Calculated properties

Calculations on AgAl₆Sn (No. 123) (in the AgGa₆Sn lattice) with LDA (remark: doubtful) yield a mean density of states in a window of roughly ±0.2 eV centred on E_F of 0.435 states/eV per atom.
Calculations on Nb4N3 (R-3m) with r²SCAN-L yield a mean density of states in a window of roughly ±0.2 eV centred on E_F of 0.460 states/eV per atom.
Calculations on ordered Hf₀.₅Zr₀.₅Mn₂ (No. 216) (spin-parallel state) with v2-sregTM yield a mean density of states in a window of roughly ±0.2 eV centred on E_F of 0.837 states/eV per atom, a DOS spin polarization near E_F of 35.08 % and a largest atomic spin magnetic moment of 0.919 μ_B.
With MS1, we obtain for CsCl-type MnPd (remark: not the ground state) a mean density of states in a window of roughly ±0.2 eV centred on E_F of 0.527 states/eV per atom, a DOS spin polarization near E_F of -40.89 % and a largest atomic spin magnetic moment of 4.127 μ_B. In experiments on MnPd (P4/mmm), the ordered moment is 4.4 μB (for Mn, neutron diffraction).
With HSE03, we obtain for PdPtSi₂ (No. 99) (-1% strain applied along the [100] axis) a mean density of states in a window of roughly ±0.2 eV centred on E_F of 0.150 states/eV per atom, a Fermi-surface average of v_F of 8.738 10⁵ m/s, a strain energy of 0.115 meV atom⁻¹ and an applied uniaxial stress (σ > 0 for tension) of -0.429 GPa.
With HSE12, we obtain for ZrSc2Pt3Hg3 (Amm2) (on the lattice of ZrSc2Pt3Zn3) a mean density of states in a window of roughly ±0.2 eV centred on E_F of 0.512 states/eV per atom.
Calculations on Hg₇Al (No. 225) (in the Au₇Al lattice) with r²SCAN+SOC (remark: doubtful) yield a mean density of states in a window of roughly ±0.2 eV centred on E_F of 0.252 states/eV per atom.
Calculations on CoPtPdNi (P2/m) with WC yield a mean density of states in a window of roughly ±0.2 eV centred on E_F of 1.337 states/eV per atom, a Fermi-surface average of v_F of 2.663 10⁵ m/s, a DOS spin polarization near E_F of -71.32 % and a largest atomic spin magnetic moment of 1.999 μ_B.
Calculations on Ag₄In₃ (No. 107) with BEEF-vdW (remark: doubtful) yield a mean density of states in a window of roughly ±0.2 eV centred on E_F of 0.372 states/eV per atom.
Calculations on Pd₂Au₃In₃ (No. 189) with PBEsol yield a mean density of states in a window of roughly ±0.2 eV centred on E_F of 0.209 states/eV per atom.
With PBEsol, we obtain for BaZn₂Si (No. 63) a mean density of states in a window of roughly ±0.2 eV centred on E_F of 0.325 states/eV per atom, a Hill-averaged shear modulus G_H of 29.28 GPa, a Young's modulus E in the Hill approximation of 73.80 GPa, a total-energy difference E − E_R3m of -38.99 meV atom⁻¹, a VRH Poisson's ratio of 0.260 and a longitudinal acoustic velocity (polycrystalline average) of 4.023 km/s.
Calculations on Sc₃SiS₂ (No. 71) (-0.5% (001) biaxial strain) with r2SCAN yield a mean density of states in a window of roughly ±0.2 eV centred on E_F of 0.292 states/eV per atom, a strain energy of 0.583 meV atom⁻¹ and a mean biaxial stress (tension positive) of -1.020 GPa.
Calculations on Y₄Ir₃Au (No. 123) (+1% strain applied along the [100] axis) with TM (remark: doubtful) yield a mean density of states in a window of roughly ±0.2 eV centred on E_F of 0.453 states/eV per atom.
Calculations on PtCu (No. 5) (-2.4% (100) biaxial strain) with PBEsol (remark: doubtful: the average over energy may be far from the value at the Fermi level itself, and can even change the other way) yield a mean density of states in a window of roughly ±0.2 eV centred on E_F of 0.664 states/eV per atom.
With r2SCAN, we obtain for AuSnBi (No. 166) a mean density of states in a window of roughly ±0.2 eV centred on E_F of 0.351 states/eV per atom.
With SCAN, we obtain for SrBi₂NbO₆ (No. 146) a mean density of states in a window of roughly ±0.2 eV centred on E_F of 0.257 states/eV per atom.
Calculations on γ′-Ni₃Al (+0.8% strain applied along the [111] axis) with r2SCAN yield a mean density of states in a window of roughly ±0.2 eV centred on E_F of 0.584 states/eV per atom, a Fermi-surface average of v_F of 3.129 10⁵ m/s, a DOS spin polarization near E_F of -64.66 % and a largest atomic spin magnetic moment of 0.327 μ_B. In experiments on unstrained Ni3Al (cubic Cu3Au type (L1_2), Pm-3m), the ordered moment is 0.075 μB (for Ni, magnetisation).
With HSE06, we obtain for Cu₂Au₃Sn (No. 65) a mean density of states in a window of roughly ±0.2 eV centred on E_F of 0.252 states/eV per atom.
Calculations on MnFe₆ (No. 12) (+2% strain applied along the [010] axis) with PBEsol (remark: not the ground state; doubtful) yield a mean density of states in a window of roughly ±0.2 eV centred on E_F of 1.605 states/eV per atom, a DOS spin polarization near E_F of -6.74 %, a largest atomic spin magnetic moment of 0.877 μ_B, a strain energy of 6.685 meV atom⁻¹ and an applied uniaxial stress (σ > 0 for tension) of 7.790 GPa.
Calculations on InRuGa (No. 63) with PBEsol yield a mean density of states in a window of roughly ±0.2 eV centred on E_F of 0.383 states/eV per atom.
With PBEsol, we obtain for IrMn₃Ag₂ (No. 6) (-3% (001) biaxial strain) a mean density of states in a window of roughly ±0.2 eV centred on E_F of 0.659 states/eV per atom, a DOS spin polarization near E_F of -4.33 %, a largest atomic spin magnetic moment of 3.599 μ_B, a strain energy of 12.05 meV atom⁻¹ and a mean biaxial stress (tension positive) of -3.848 GPa.
With MS-B86bl, we obtain for TiCoSi (No. 189) (shear strain of +1.5% between the [112̄0] and [0001] directions) a mean density of states in a window of roughly ±0.2 eV centred on E_F of 0.650 states/eV per atom.
Calculations on ordered Sn₀.₃₇₅Ge₀.₂₅Si₀.₃₇₅ (No. 156) (at p = 3 GPa) with r²SCAN+rVV10 yield a mean density of states in a window of roughly ±0.2 eV centred on E_F of 0.155 states/eV per atom.
With r2SCAN, we obtain for Lu₂RhCuGe₄ (No. 38) a mean density of states in a window of roughly ±0.2 eV centred on E_F of 0.265 states/eV per atom.
Calculations on Y2GaAl4Si (Amm2) (+1.5% biaxial strain in the (001) plane, other dimensions held) with LDA yield a mean density of states in a window of roughly ±0.2 eV centred on E_F of 0.264 states/eV per atom.
Calculations on TbAuCu₄ (No. 216) (in the UAuCu₄ lattice) with r2SCAN yield a mean density of states in a window of roughly ±0.2 eV centred on E_F of 1.405 states/eV per atom and a DOS spin polarization near E_F of -67.67 %.
Calculations on Fe₅Zn (No. 65) with LDA yield a mean density of states in a window of roughly ±0.2 eV centred on E_F of 0.939 states/eV per atom, a DOS spin polarization near E_F of -9.53 % and a largest atomic spin magnetic moment of 2.158 μ_B.
With PBEsol, we obtain for Co₂C (No. 58) (-1.6% strain applied along the [001] axis) a mean density of states in a window of roughly ±0.2 eV centred on E_F of 0.951 states/eV per atom, a strain energy of 2.392 meV atom⁻¹ and an applied uniaxial stress (σ > 0 for tension) of -5.000 GPa.
With TM, we obtain for Ti4FeNi3 (P4/mmm) a mean density of states in a window of roughly ±0.2 eV centred on E_F of 1.158 states/eV per atom.
Calculations on auricupride (AuCu₃) with r2SCAN yield a mean density of states in a window of roughly ±0.2 eV centred on E_F of 0.287 states/eV per atom and a Fermi-surface average of v_F of 9.060 10⁵ m/s.
Calculations on AgAuBi₈ (No. 21) with MS2 (remark: doubtful) yield a mean density of states in a window of roughly ±0.2 eV centred on E_F of 0.396 states/eV per atom.
Calculations on Al3PtCu4 (P2/m) with PBEsol yield a mean density of states in a window of roughly ±0.2 eV centred on E_F of 0.299 states/eV per atom.